Calculated properties

According to our DFT code (PBEsol), Si: the Si(001) surface with 2 P, 1 Si and 1 H added, structure 9af327 has an energy difference ΔE with respect to the starting configuration of 0.11 eV.
At the PBE+U level, Au(100)|MgO|NiO|MgO at −0.4% strain shows a work function (WF) of 3.60 eV, an energy of ordering (ΔE_order) of 75.9 meV, a stress–thickness product σf·tf of -2.41 N/m and a work of separation of 0.358 J/m².
At the r2SCAN+rVV10 level, ThRh3B in Pm-3m, no. 221 shows a density ρ of 12.03 g/cm^3, a formation energy with respect to competing phases of -29 meV/atom, a cohesion energy of 6.94 eV atom⁻¹ and a Fermi-level density of states of 0.08 per eV per atom.
According to VASP (PBEsol with hybrid band edges), zinc-doped silicon with a dopant concentration of 10^15.1 cm⁻³, grown at 1100 °C under a hydrogen partial pressure of 10^−2 bar and subsequently annealed at 675 °C (remark: in holes, at the solubility limit) has a log₁₀(doping limit/cm⁻³) of 16.57.
According to r2SCAN+rVV10, magnesium iodide in P42/nmc, no. 137 has a formation energy per atom of -1.15 eV atom⁻¹. In experiments on MgI2 (P-3m1), the formation enthalpy is -84.8 kcal/mol.
According to r2SCAN meta-GGA, C14 HfAl2 in P63/mmc has a density ρ of 7.53 g/cm^3, a formation energy with respect to competing phases of -50 meV/atom, a cohesion energy of 5.03 eV atom⁻¹ and a Fermi-level density of states of 0.28 per eV per atom. As measured, it has a density of 7.532 g/cm³ (X-ray).
According to r2SCAN meta-GGA, lead metatantalate in P-31m, no. 162 has a total magnetic moment per atom of 0.00 μB per atom.
According to DFT (PBE), the (0001) surface of YAl2Ge2 in P-3m1 has a surface energy σ of 0.77 J/m².
At the r2SCAN meta-GGA level, a Mg2CuSb2(100) slab in I-42d, no. 122 (different surface termination) shows a surface energy σ of 0.72 J/m².
According to r2SCAN+rVV10, an Y2HgS4(100) slab in Fd-3m, no. 227 (different surface termination) (remark: may be polar) has a surface energy σ of 0.75 J/m².
According to our DFT code (r2SCAN), MoTe2 grown at 700 °C (anion share 0.7) with Nb at a doping level of 10^19.8 cm⁻³ (remark: an upper limit) has a base-10 logarithm of the compensating charge per cubic centimeter of 12.
At the DFT (PBEsol) level, WMo7N12 in Cm, no. 8 (compare: mixture) shows a PBEsol equilibrium volume of 9.82 Å³/atom and an E_form at the PBEsol level of -0.587 eV atom⁻¹.
According to r2SCAN meta-GGA, δ-AuSn has a V/N of 23.0 Å³/atom. Measurements on it find a volume of 22.35 Å³/atom (diffraction).
At the r2SCAN meta-GGA level, arsenic trioxide in Cmc21, no. 36 shows a formation energy with respect to competing phases of 34 meV/atom.
At the HSE06 hybrid DFT level, defect chalcopyrite cadmium indium selenide shows a calculated E_gap of 1.85 eV. In experiments on it, the band gap is 1.3 eV (β, indirect, absorption edge).
According to PBE hop and exchange barriers with kinetic Monte Carlo, Ag(100) homoepitaxy at 300 K and a deposition rate of 0.5 ML/s has a fraction of atoms exchanged into the seed layer of 0.0 %.
At the r2SCAN+rVV10 level, the (311) surface of LaMg3 in Fm-3m shows a surface energy σ of 1.05 J/m².
According to r2SCAN+rVV10, KZn4P3 in R-3m, no. 166 has a density ρ of 4.16 g/cm^3, a formation energy with respect to competing phases of -3 meV/atom and a cohesion energy of 2.68 eV atom⁻¹.
According to r2SCAN+rVV10, HgCdGeS4 in I-4, no. 82 has a formation energy per atom of -0.46 eV atom⁻¹.
At the DFT code (PBEsol) level, HfO2: monoclinic HfO2 with 1 C, 1 N and 1 H added, and 1 O removed, structure a4e606 shows an energy difference ΔE with respect to the starting configuration of -0.87 eV.
According to r2SCAN meta-GGA, akimotoite (magnesium metasilicate) has a density ρ of 3.81 g/cm^3, a formation energy with respect to competing phases of 109 meV/atom and a cohesion energy of 5.94 eV atom⁻¹. Experimentally, it has a density of 3.81 g/cm³ (ilmenite type, from unit cell).
At the DD-RSH-CAM with spin-orbit coupling level, ZnBe2S3 in Imm2 shows a calculated E_gap of 4.58 eV.
According to learned potential, on a structure that it relaxed and DFT didn't, a Ni2BiSb(10-10) slab in P-6m2, no. 187 has a hydrogen adatom adsorption energy Ead predicted by an ML potential on its own relaxed structure of -0.28 eV, an oxygen adatom adsorption energy Ead predicted by an ML potential on its own relaxed structure of 1.37 eV and a difference in adsorption energies Ead(H) − Ead(O) predicted by an ML potential on its own relaxed structures of -1.65 eV.
According to r2SCAN+rVV10, CsRh2P2 in I4/mmm, no. 139 has a V/N of 21.9 Å³/atom.